Simulation summary

| formula | space group | system | theory | remark | result | measured |
|---|---|---|---|---|---|---|
| AlInP2 | I-42d | - | r²SCAN0 | - | ΔH_f -0.6 eV/atom | - |
| Sn2ZnSr2OS6 | P-421m | based on the r2SCAN crystal structure | evGW0 | - | computed electronic band gap 4.0 eV | band gap 3.52 eV (tetragonal) |
| rock-salt LaS | Fm-3m | - | r²SCANh | the same as without the splitting, since it is a metal in r²SCANh | maximum phonon frequency at Γ with the non-analytical term correction 262 1/cm | - |
| 2-manganese tetraphosphide | - | - | r²SCAN+D3 | - | volume per atom 14 Å³/atom | volume 14.61 Å³/atom (diffraction) |
| ICl (iodine(I) chloride) | P21/c | - | HSE06+D3 | - | volume per atom 33 Å³/atom | volume 35.72 Å³/atom (diffraction) |
| double perovskite EuBa2SbO6 | - | - | r²SCAN0 | - | computed electronic band gap 5.1 eV | - |
| tugarinovite (molybdenum(IV) oxide) | - | - | HSE06+D3 | - | ΔH_f -1.9 eV/atom | formation enthalpy -2.03 eV/atom (monoclinic) |
| YAG (yttrium aluminium garnet) | Ia-3d | - | SCAN | - | unit-cell parameter a 11.990 angstrom | a = 12 Å (cubic) |
| YAlO3 (yttrium monoaluminate) | Pnma | - | PBE0 | - | static ε_r 17 | static permittivity 16 (300 K, at 10 GHz) |
| cubic BaZrO3 | Pm-3m | on the r2SCAN structure | diffusion Monte Carlo | - | crystal cohesive energy 6.89 eV/atom | - |
| α-IrV | Cmmm | - | LAK | - | unit-cell parameter a 5.799 angstrom; length of lattice vector b 6.808 angstrom; lattice parameter c 2.842 angstrom | a = 5.791, b = 6.756, c = 2.796 Å (diffraction, on the paper's own axes) |
| B2 PdAl | Pm-3m | - | revTPSS | - | ΔH_f -0.9 eV/atom | PdAl (phase not stated): formation enthalpy -39 kcal/mol (298 K) |
| cubic perovskite strontium titanium trioxide | - | - | PBEsol | - | ΔH_f -3.3 eV/atom | formation enthalpy -1672.4 kJ/mol (298 K) |
| ErPO4 | I41/amd | - | revTPSS | - | volume per atom 12 Å³/atom | volume 11.73 Å³/atom (diffraction) |
| γ′-trinickel aluminide | - | - | PBE+D3 | - | magnetic moment 0.2 μB per atom | net moment 0.0563 μB/atom (at a low temperature) |
| ZrS3 (zirconium trisulphide) | P21/m | - | LDA | the highest of several in any direction | ν_LO(Γ) 509 1/cm | - |
| InF3 | R-3c | - | PBEsol | - | ΔH_f -2.5 eV/atom | formation enthalpy -1189 kJ/mol |
| NaGe3P3 | Pmc21 | - | RPBE | - | volume per atom 25 Å³/atom | volume 22.51 Å³/atom (93 K, diffraction) |
| In2Eu3P4 | Pnnm | - | HSE06 | - | Eu spin moment 6.90 μB | - |
| AlNdGe | I41md | - | revTPSS | - | ΔH_f -0.8 eV/atom | - |
| wolframite-type magnesium wolframate | - | - | revPBE+D3 | without LO-TO splitting | highest Γ-point phonon frequency 899 1/cm | highest zone-centre phonon 916.8 cm⁻¹ (wolframite, single crystal, Raman scattering) |
| Ti2AlC MAX phase | P63/mmc | - | PBE+D3 | - | magnetic moment 0.0 μB per atom | - |
| tetragonal AuCsI3 perovskite | I4/mmm | geometry optimized at the r²SCAN+rVV10 level | r²SCAN0 | - | computed smallest valence-to-conduction band separation at the same k-point 1.38 eV | optical gap 1.31 eV (distorted perovskite, optical reflectivity) |
| Cs2TeI6 (cesium hexaiodotellurate(IV)) | Fm-3m | - | vdW-DF2 | - | ΔH_f -0.9 eV/atom | - |
| ZnErCsSe3 | Cmcm | - | LDA | 4f levels left out | computed electronic band gap 1.9 eV | optical gap 2.56 eV (for the face normal to the 10.9 Å axis, at an unstated temperature, by optical absorption, on a single crystal) |
| GaBa2Se4 | P21/c | - | PBE0 | - | volume per atom 31 Å³/atom | - |
| orthorhombic chromium monoboride | - | - | PBEsol | - | unit-cell parameter a 2.895 angstrom; length of lattice vector b 7.775 angstrom | a = 2.978, b = 7.87, c = 2.935 Å (on the paper's own axes) |
| hexagonal rhenium diboride | - | - | HSE06 | - | characteristic Debye temperature Θ 767 K | Debye temperature 738 K (polycrystal, 300 K, from elastic constants, resonant ultrasound spectroscopy) |
| L21 MnFe2Si | - | - | MS2 | in its own antiferromagnetic order | magnetic moment 0.0 μB per atom | saturation moment per atom 0.65 μB (magnetization) |
| NaCl-type barium monoselenide | - | - | MS2 | without LO-TO splitting | highest Γ-point phonon frequency 105 1/cm | highest zone-centre phonon 100 cm⁻¹ (infrared reflection TO mode) |
| alpha-elemental tin | - | - | PBEsol | without LO-TO splitting | highest Γ-point phonon frequency 180 1/cm | Sn (diamond cubic (alpha-Sn), Fd-3m): highest zone-centre phonon 198 cm⁻¹ (film, 300 K, Raman spectroscopy) |
| Fe2CoGa | F-43m | - | revPBE | - | magnetic moment 1.4 μB per atom | Fe2CoGa (L2_1, Fm-3m): saturation moment per atom 1.27 μB |